First-principles data

Task: estimate the r2SCAN + SOC result for p-type conduction in BaSrZrSnO6 (space group F-43m, no. 216).
Answer: highest power factor over relaxation time (300 K) 34 ×10¹⁰ W/(m K² s), highest power factor over relaxation time (600 K) 62 ×10¹⁰ W/(m K² s) and highest power factor over relaxation time (900 K) 74 ×10¹⁰ W/(m K² s)

Task: estimate the r2SCAN result for MgPtTeO6 (space group P-31c) (at 600 K).
Answer: lattice thermal conductivity (a) 10 W/(m K), lattice thermal conductivity (b) 10 W/(m K) and lattice thermal conductivity (c) 2.9 W/(m K)

Q: What does r2SCAN+U give for VMoF6 (space group R-3, no. 148) (at a temperature of 300 K)?
A: The lattice thermal conductivity within one 100 nm grain (a) is 6.1 W/(m K), the lattice thermal conductivity within one 100 nm grain (b) is 6.1 W/(m K) and the lattice thermal conductivity within one 100 nm grain (c) is 8.7 W/(m K).

Q: What does HSE06 give for Sr2Ga2SiO7 (space group P21, no. 4)?
A: The electronic permittivity is 2.88, the refractive index is 1.70, the birefringence is 0.009, the reflectance below the gap is 0.067 and the electronic polarisability is 15.5 Å³ per formula unit.

Q: What does r2SCAN give for Bi12TiO20 (space group I23, no. 197)?
A: The largest shear thickness coupling k2 is 15.2 %, the largest clamped film e31f is 1.75 C/m² and the largest harvesting figure is 7.7 GPa.

Task: estimate the PBEsol on HSE06 bands result for electron carriers in chalcopyrite ZnSiP2.
Answer: drift mobility at 300 K 700 cm²/(V s), weighted mobility at 300 K 200 cm²/(V s), diffusion coefficient at 300 K 18 cm²/s, momentum relaxation time at 300 K 140 fs, acoustic branches share of resistance to nearest 5 percent 15 and conductivity mass at 300 K 0.36 m_e

Task: estimate the r2SCAN + SOC result for SrLaAsTe (space group R3m, no. 160) (remark: The undoped crystal's own electrons and holes change the coefficient by 10 μV/K or more up to 10¹⁸ per cm³ at 900 K, and the second set's often at heavier doping and lower temperature too. Those values hang on the gap, and on giving electrons and holes the same relaxation time. r2SCAN usually makes a gap too narrow. HSE06 gives these bands a gap of 1.12 eV).
Answer: undoped conductivity over relaxation time (a, 600 K) 0.00048 ×10¹⁸ per Ω m s, undoped conductivity over relaxation time (a, 900 K) 0.022 ×10¹⁸ per Ω m s, undoped conductivity over relaxation time (c, 600 K) 0.00049 ×10¹⁸ per Ω m s and undoped conductivity over relaxation time (c, 900 K) 0.022 ×10¹⁸ per Ω m s

Task: estimate the r2SCAN result for Hf3Cu4Si2 (space group P-62m, no. 189).
Answer: plasma energy 2.5 eV, root mean square Fermi speed 0.31 ×10⁶ m/s, coupling weighted logarithmic mean phonon energy 17 meV, coupling weighted root mean square phonon energy 22 meV, lambda times mean square phonon energy 130 meV² and phonon energy below which half of lambda lies 17 meV

Task: estimate the r2SCAN+U and HSE06 result for CrWO3 (space group P21/c, no. 14).
Answer: static dielectric constant 14.0

Q: What does HSE06 + SOC give for electrons in cubic Na3Sb (space group Fm-3m)?
A: The highest power factor over relaxation time (300 K) is 6.9 ×10¹⁰ W/(m K² s), the highest power factor over relaxation time (600 K) is 21 ×10¹⁰ W/(m K² s) and the highest power factor over relaxation time (900 K) is 38 ×10¹⁰ W/(m K² s).

Q: What does r2SCAN give for Zn3TeO6 (space group R3)?
A: The elastic constant (C11) is 290 GPa, the elastic constant (C12) is 160 GPa, the elastic constant (C13) is 103 GPa, the elastic constant (C33) is 242 GPa, the elastic constant (C44) is 38.8 GPa and the elastic constant (C14) is 17.4 GPa.

Task: estimate the r2SCAN+rVV10 result for MnAsSe4 (space group C2/m).
Answer: mean on site force constant (Mn) 177 N/m, mean on site force constant (As) 116 N/m and mean on site force constant (Se) 102 N/m

Task: estimate the r2SCAN result for CsCl-type LaTl (space group Pm-3m).
Answer: highest phonon frequency 129 cm-1, mean phonon frequency 68 cm-1, Debye temperature of the mean phonon frequency 130 K, widest phonon gap 0 cm-1, zero point energy 12.6 meV/atom and isochoric specific heat at 298 K 0.144 J/(g K)

Q: What does r2SCAN give for Sr3AgPtO6 (space group R-3c)?
A: The rms displacement at 298 K (O, c) is 0.090 Å and the rms displacement at 298 K (O, perpendicular to c) is 0.089 Å.

Q: What does r2SCAN give for Ga-1212 Sr2EuCu2GaO7 (at a temperature of 600 K)?
A: The lattice thermal conductivity within one 100 nm grain (a) is 1.2 W/(m K), the lattice thermal conductivity within one 100 nm grain (b) is 1.9 W/(m K) and the lattice thermal conductivity within one 100 nm grain (c) is 2.1 W/(m K).

Q: What does r2SCAN+U give for PtCr2O6 (space group Pnnm)?
A: The vibrational free energy (50 K) is 77 meV/atom, the vibrational free energy (100 K) is 76 meV/atom, the vibrational free energy (200 K) is 70 meV/atom, the vibrational free energy (298 K) is 58 meV/atom, the vibrational free energy (600 K) is -13 meV/atom and the vibrational free energy (1000 K) is -161 meV/atom.

Q: What does r2SCAN+rVV10 give for Lu2MnSe4 spinel (at a temperature of 600 K)?
A: The median free path (heat carriers) is 48 nm, the median speed (heat carriers) is 1.8 km/s and the median lifetime (heat carriers) is 22 ps.

Q: What does r2SCAN and r2SCAN+rVV10 give for In2Se5 (space group Cc, no. 9)?
A: The static dielectric constant is 12.8.

Task: estimate the r2SCAN+rVV10 result for BaSr5S6 (space group C2/m, no. 12) (at a temperature of 300 K).
Answer: frequency below which heat is carried in 100 nm grains (50%) 70 cm-1 and frequency below which heat is carried in 100 nm grains (90%) 142 cm-1

Task: estimate the HSE06 + SOC result for holes in Rb2SiS3 (space group C2/m).
Answer: highest power factor over relaxation time (300 K) 6.7 ×10¹⁰ W/(m K² s), highest power factor over relaxation time (600 K) 8.2 ×10¹⁰ W/(m K² s) and highest power factor over relaxation time (900 K) 9.1 ×10¹⁰ W/(m K² s)

Task: estimate the r2SCAN + SOC result for holes in CdIn4P4S (space group R3m) (remark: The undoped crystal's own electrons and holes change the coefficient by 10 μV/K or more up to 10¹⁸ per cm³ at 900 K, and the second set's often at heavier doping and lower temperature too. Those values hang on the gap, and on giving electrons and holes the same relaxation time. r2SCAN usually makes a gap too narrow. HSE06 gives these bands a gap of 1.28 eV).
Answer: Seebeck coefficient at 300 K (doping 1e+18 per cm³) 465 μV/K, Seebeck coefficient at 300 K (doping 1e+19 per cm³) 276 μV/K, Seebeck coefficient at 300 K (doping 1e+20 per cm³) 128 μV/K and Seebeck coefficient at 300 K (doping 1e+21 per cm³) 33 μV/K

Task: estimate the r2SCAN+U result for WO(PO4) (space group Pna21, no. 33) (remark: without LO-TO splitting).
Answer: highest zone-center phonon frequency 1258 cm⁻¹

Task: estimate the r2SCAN result for Ba2Nb6O15(TeO3)2 (space group C2/m, no. 12).
Answer: volume 14.8 Å³ per atom
In experiments on Ba2Nb6O15(TeO3)2 (C2/m), the volume is 14.57 Å³/atom (diffraction).

Q: What does r2SCAN give for Y3InO6 (space group Cmc21, no. 36) (at a temperature of 600 K)?
A: The lattice thermal conductivity within one 100 nm grain (a) is 1.8 W/(m K), the lattice thermal conductivity within one 100 nm grain (b) is 1.5 W/(m K) and the lattice thermal conductivity within one 100 nm grain (c) is 2.1 W/(m K).

Task: estimate the r2SCAN result for CaAsP2 (space group P-1, no. 2).
Answer: vibrational free energy (50 K) 41 meV/atom, vibrational free energy (100 K) 38 meV/atom, vibrational free energy (200 K) 23 meV/atom, vibrational free energy (298 K) -2 meV/atom, vibrational free energy (600 K) -120 meV/atom and vibrational free energy (1000 K) -334 meV/atom

Task: estimate the HSE06 + SOC result for p-type conduction in Ba3Ga2N4 (space group Pnna, no. 52).
Answer: Seebeck coefficient at 300 K (doping 1e+18 per cm³) 677 μV/K, Seebeck coefficient at 300 K (doping 1e+19 per cm³) 479 μV/K, Seebeck coefficient at 300 K (doping 1e+20 per cm³) 284 μV/K and Seebeck coefficient at 300 K (doping 1e+21 per cm³) 108 μV/K

Task: estimate the r2SCAN+U result for LiMnO(AsO4) (space group P-1, no. 2) (at a temperature of 300 K).
Answer: median free path (heat carriers) 27 nm, median speed (heat carriers) 3.8 km/s and median lifetime (heat carriers) 6.6 ps

Q: What does HSE06 + SOC give for electrons in Rb2ThF6 (space group P-62m)?
A: The Seebeck coefficient at 900 K (doping 1e+18 per cm³) is -612 μV/K, the Seebeck coefficient at 900 K (doping 1e+19 per cm³) is -414 μV/K, the Seebeck coefficient at 900 K (doping 1e+20 per cm³) is -223 μV/K and the Seebeck coefficient at 900 K (doping 1e+21 per cm³) is -62 μV/K.

Q: What does r2SCAN+rVV10 give for PbBi4Te7 (space group P-3m1, no. 164) (at a temperature of 300 K)?
A: The median speed (heat carriers along the best direction) is 0.84 km/s and the median lifetime (heat carriers along the best direction) is 16 ps.

Q: What does r2SCAN+rVV10 and r2SCAN give for C12H22CaO14 (space group C2)?
A: The largest harvesting figure is 0.44 GPa.

Q: What does r2SCAN+U give for Fe-langasite Sr3Fe3NbSi2O14?
A: The vibrational free energy (50 K) is 71 meV/atom, the vibrational free energy (100 K) is 69 meV/atom, the vibrational free energy (200 K) is 59 meV/atom, the vibrational free energy (298 K) is 41 meV/atom, the vibrational free energy (600 K) is -48 meV/atom and the vibrational free energy (1000 K) is -220 meV/atom.

Task: estimate the r2SCAN result for BaAu2GeSe2S2 (space group C2).
Answer: powder d 21.4 pm/V, largest d with pump and harmonic polarised alike 30.9 pm/V and Miller ratio 0.111 pm/V